DFT-PBE run on Al2InGaO6 (space group No. 146) finished: atomic volume = 10.2 Å³ per atom
PW91 run on LiAgH2O2 (space group No. 28), external pressure of 6 GPa (remark: doubtful) finished: atomic volume = 8.5 Å³ per atom
LAK run on Ge5C3 (space group No. 38) finished: atomic volume = 15.7 Å³ per atom
LAK run on B1 indium(III) nitride finished: atomic volume = 13.0 Å³ per atom [expt.: InN (P63mc): volume = 15.39 Å³/atom (diffraction)]
SevenNet-0+D3(BJ) (machine-learned potential) run on Ag2BaMgP2O8 (space group P-3m1) finished: atomic volume = 12.7 Å³ per atom
PET-OMat-S (machine-learned potential) run on PtVGeSi (space group No. 6) finished: atomic volume = 15.3 Å³ per atom
DFT-r2SCAN run on ordered Ta0.375Nb0.625N (space group No. 156), -0.8% isotropic strain within the (0001) plane finished: atomic volume = 10.7 Å³ per atom
DFT-PBE run on Ag2BiSb (space group No. 187) finished: atomic volume = 25.3 Å³ per atom
DFT-PBEsol run on MgAc4HgGe2 (space group No. 166) finished: atomic volume = 30.1 Å³ per atom
PET-OMat-S (machine-learned potential) run on PbSnSSe (space group No. 123) finished: atomic volume = 27.6 Å³ per atom
MACE-MPA-0 (machine-learned potential) run on LiGdOS (space group No. 129), -0.5% isotropic strain within the (001) plane finished: atomic volume = 16.3 Å³ per atom
MACE-MPA-0 (machine-learned potential) run on TlLuS2 (space group R-3m), -1% uniaxial strain along [0001] finished: atomic volume = 25.3 Å³ per atom
DFT-PBEsol run on Ga5AlP3As3 (space group No. 8), uniaxial strain ε = +1% along [100] finished: atomic volume = 21.5 Å³ per atom
GFN1-xTB (tight binding) run on ordered In0.125Ga0.875As (space group No. 156) finished: atomic volume = 24.1 Å³ per atom
DFT-PBE run on HfSn2GeO8 (space group No. 8) finished: atomic volume = 13.4 Å³ per atom
DFT-PBEsol run on Th5Sb3 (space group P63/mcm), at 8 GPa finished: atomic volume = 27.2 Å³ per atom
DFT-PBE run on ordered Sn0.25Si0.75O2 (space group No. 5), +2% isotropic strain within the (001) plane finished: atomic volume = 17.0 Å³ per atom
DFT (LDA) run on WC-type vanadium mononitride finished: atomic volume = 8.2 Å³ per atom [expt.: VN (Fm-3m): volume = 8.82 Å³/atom (293 K, diffraction)]
PET-OMat-S (machine-learned potential) run on Al8BSi5 (space group R-3m) finished: atomic volume = 20.0 Å³ per atom
DFT-PBEsol run on Co3Ni3PdZn (space group No. 99) finished: atomic volume = 11.3 Å³ per atom
DFT-PBEsol run on Co3InSnS2 (space group R-3m) finished: atomic volume = 15.2 Å³ per atom
PBE+U run on Sr5Fe2Cr3O14 (space group P-3m1) finished: atomic volume = 13.7 Å³ per atom
DFT (LDA) run on NiAuIn2 (space group No. 10) finished: atomic volume = 18.9 Å³ per atom
EAM (force field) run on 4H-Cu (space group P63/mmc), +0.5% uniaxial strain along [11-20] finished: atomic volume = 12.1 Å³ per atom [expt.: unstrained Cu (Fm-3m): volume = 11.60 Å³/atom (diffraction)]